## ZrSe in P4/nmm
GFN1-xTB (tight binding) results
remark: doubtful: it relaxed to a cell whose proportions differ from the given one's by over 8%
theoretical bandgap: 0.0 eV

## YIn$_2$GaO$_6$ in P$\bar{6}$m2
DFT-PBEsol results
single-crystal elastic constant C33: 226.4 GPa
single-crystal elastic constant C44: 56.13 GPa
VRH Poisson's ratio: 0.362
longitudinal sound velocity v$_l$ (polycrystalline): 5.976 km/s
polycrystalline shear wave velocity: 2.780 km/s
Debye temperature derived from elastic moduli: 395.7 K

## LuCuOS in Cmme
DFT-PBEsol results
enthalpy of formation: -2.0 eV atom⁻¹

## Ag$_6$Al in C2/m
SG4 results
mean atomic volume: 16 A^3/atom

## RuGe$_2$ in C2/m
DFT-r2SCAN results
mean atomic volume: 16 A^3/atom

## rock-salt NaBr, +1% uniaxial strain parallel to [110]
PET-OMAD-S+D3(BJ) (machine-learned potential) results
mean atomic volume: 25 A^3/atom
observed: unstrained NaBr (Fm-3m): volume 26.65 Å³/atom (305 K, diffraction)

## CdHg$_4$Se$_2$Te$_3$ in R3m
AM05 results
enthalpy of formation: -0.2 eV atom⁻¹

## Rb$_4$H$_2$O$_2$BrCl in Pm
DFT-r2SCAN results
relative permittivity ε$_r$ (electronic contribution, averaged over directions): 2.365
mean long-wavelength refractive index: 1.538

## SnCd2SSe2 in P3m1
sX-LDA results
theoretical minimum direct band gap: 0.964 eV

## Ga$_4$NP$_2$As in P$\bar{4}$m2
DFT-HSE06 results
theoretical bandgap: 1.1 eV

## LaRuZnB2 in I-4m2
DFT-PBEsol results
room-temperature resistivity: 38 μΩ-cm

## AgCu2Bi in Pmmn
PET-OMat-S (machine-learned potential) results
min. optical phonon freq. at Γ (imag. as negative): 59.94 1/cm

## Mn$_2$Ga$_2$S$_5$ in P$\bar{3}$m1
DFT-r2SCAN results
remark: not the ground state
net magnetic moment μ: 1.1 μ_B/atom

## InGa4As2Sb3 in Imm2, +1% biaxial strain in the (001) plane
DFT (LDA) results
mean atomic volume: 27 A^3/atom

## Rb$_4$SeTe in R$\bar{3}$m
r²SCAN+D3(BJ) results
enthalpy of formation: -1.2 eV atom⁻¹

## BSi$_2$P in I$\bar{4}$2d, 8 GPa
AM05 results
mean atomic volume: 14 A^3/atom

## WMoRu4Ag2 in Amm2
DFT-PBEsol results
remark: without LO-TO splitting
highest Γ-point phonon frequency: 240 1/cm

## TaV3Ge2C2 in P3m1
MACE-MPA-0 (machine-learned potential) results
mean atomic volume: 12 A^3/atom

## HfTaAl in Ima2
MACE-MPA-0 (machine-learned potential) results
remark: doubtful: it relaxed to a cell whose proportions differ from the given one's by over 8%
mean atomic volume: 19 A^3/atom

## NaY$_2$AgSe$_4$ in P2/m, 3 GPa
DFT-r2SCAN results
mean atomic volume: 24 A^3/atom

## ZrMoSi$_4$C$_6$ in Pmm2
SCAN results
N(E) within ~0.4 eV of E$_F$: 0.183 states/eV per atom

## K2CaCdSb2 in P-4m2, +1.2% uniaxial strain along [100]
DFT-r2SCAN results
remark: without LO-TO splitting
highest Γ-point phonon frequency: 208 1/cm

## Mg$_2$SnPbPAs$_3$ in P1
DFT-HSE06 results
min. optical phonon freq. at Γ (imag. as negative): 61.23 1/cm

## CuZn2Al in I-4m2
DFT-HSE06 results
mean atomic volume: 14 A^3/atom

## La$_8$AgAuAl$_2$ in I4/mmm
PET-OMat-S (machine-learned potential) results
G$_H$: 18.16 GPa
Hill-averaged Young's modulus: 44.34 GPa
VRH Poisson's ratio: 0.221
longitudinal sound velocity v$_l$ (polycrystalline): 2.764 km/s
polycrystalline shear wave velocity: 1.654 km/s
Debye temperature derived from elastic moduli: 174.1 K

## GaAg3 in Pm-3m
DFT (LDA) results
N(E) within ~0.2 eV of E$_F$: 0.322 states/eV per atom

## Mg2CdHgZn2Te6 in P2, -1.2% biaxial strain in the (001) plane
DFT-r2SCAN results
mean atomic volume: 29 A^3/atom

## Sc$_3$ZnO in Pm$\bar{3}$m
DFT-r2SCAN results
mean atomic volume: 16 A^3/atom

## Ba$_2$Au$_2$CoO$_2$Se$_2$ in I4/mmm
DFT-r2SCAN results
remark: doubtful
min. optical phonon freq. at Γ (imag. as negative): -61.73 1/cm

## InBr in Fm$\bar{3}$m
vdW-DF3-opt1 results
mean atomic volume: 35 A^3/atom
observed: InBr (Cmcm): volume 32.67 Å³/atom (diffraction)

## CdHgZn$_2$Te$_4$ in Cm, uniaxial [100] strain of +2%, laterally clamped
PET-OMat-S (machine-learned potential) results
min. optical phonon freq. at Γ (imag. as negative): 26.33 1/cm

## Sb2O5 in Fdd2, -1% biaxial strain in the (001) plane
DFT-r2SCAN results
remark: doubtful: two programs disagree under PBEsol
lattice strain Δd/d$_0$ of the (001) planes: 1.503 %